Computed values

Within DFT-r2SCAN, Ag$_2$Sn (#12) is found to have a volume of 19.9 Å³/atom.

Within DFT-r2SCAN, CdF$_4$Li (#2) is found to have a volume of 11.9 Å³/atom.

PdS$_6$V$_3$ (#2) was studied in DFT-r2SCAN, where its volume equals 17.3 Å³/atom.

Cd$_2$K$_6$O$_5$ (#8) was studied in DFT-r2SCAN, where its volume equals 21.7 Å³/atom.

Within DFT-r2SCAN, TiTaNi6 (P-6m2) is found to have a volume of 11.7 Å³/atom.

Within DFT-r2SCAN, Ag$_6$Al$_5$ (#8) is found to have a volume of 16.5 Å³/atom.

Within r2SCAN+rVV10, La$_2$Na$_3$ScSe$_6$ (#12) is found to have a volume of 26.3 Å³/atom.

MgMn$_3$O$_7$ (#148) was studied in r2SCAN+U, where its volume equals 10.8 Å³/atom.

Within DFT-r2SCAN, Mn2Co2NiIrGa2 (P-4m2) is found to have a volume of 12.3 Å³/atom.

Br$_2$F$_4$Rb$_2$Sn (#139) was studied in r2SCAN+rVV10, where its volume equals 22.6 Å³/atom.

Within r2SCAN+rVV10, Au$_3$NaSe$_4$Zr (#215) is found to have a volume of 26.3 Å³/atom.

Within DFT-r2SCAN, IrLa$_3$Sr (#74) is found to have a volume of 38.3 Å³/atom.

Within DFT-r2SCAN, S$_8$Ta$_5$ (#194) is found to have a volume of 18.4 Å³/atom.

Within r2SCAN+rVV10, Ag$_2$Cl$_9$HgRb$_3$ (#164) is found to have a volume of 26.7 Å³/atom.

Ba4Zn3Ge (Pmm2) was studied in DFT-r2SCAN, where its volume equals 35.3 Å³/atom.

Within DFT-r2SCAN, CoHfZr (#69) is found to have a volume of 18.3 Å³/atom.

Within DFT-r2SCAN, BaGa$_5$ (#191) is found to have a volume of 22.5 Å³/atom.

Within DFT-r2SCAN, Sc5Rh2Al4 (Pbam) is found to have a volume of 18.6 Å³/atom.

In experiments on Ba2Cu5F14 (C2/c), the volume is 13.23 Å³/atom (diffraction). Within DFT-r2SCAN, Ba$_2$Cu$_5$F$_{14}$ (#15) is found to have a volume of 13.2 Å³/atom.

Within r2SCAN+U, B$_2$Fe$_2$O$_7$Sr (#155) is found to have a volume of 15.2 Å³/atom.

Within DFT-r2SCAN, Ir$_4$La$_2$Si$_3$V (#115) is found to have a volume of 17.8 Å³/atom.

KNa3Al4Ge4O16 (P21) was studied in DFT-r2SCAN, where its volume equals 13.7 Å³/atom.

Ca$_2$CdPt$_2$ (#71) was studied in DFT-r2SCAN, where its volume equals 22.3 Å³/atom.

C$_8$H$_4$CaO$_4$ (#14) was studied in r2SCAN+rVV10, where its volume equals 11.7 Å³/atom.

Within DFT-r2SCAN, HNa$_2$O$_4$P (#14) is found to have a volume of 11.3 Å³/atom.

Within DFT-r2SCAN, La2PdGa8 (P4/mmm) is found to have a volume of 20.6 Å³/atom.

Within r2SCAN+U+rVV10, Br$_8$Pb$_3$V (#166) is found to have a volume of 33.3 Å³/atom.

AgOSY (#54) was studied in DFT-r2SCAN, where its volume equals 17.4 Å³/atom.

La$_3$Mg$_2$Pd$_4$ (#12) was studied in DFT-r2SCAN, where its volume equals 23.5 Å³/atom.

AgAuPdPt (#160) was studied in DFT-r2SCAN, where its volume equals 16.1 Å³/atom.

In the lab, Au2Ca (Imma) shows a volume of 21.88 Å³/atom (diffraction). Au$_2$Ca (#74) was studied in DFT-r2SCAN, where its volume equals 22.4 Å³/atom.

Within r2SCAN+rVV10, MnMoS$_4$ (#187) is found to have a volume of 17.8 Å³/atom.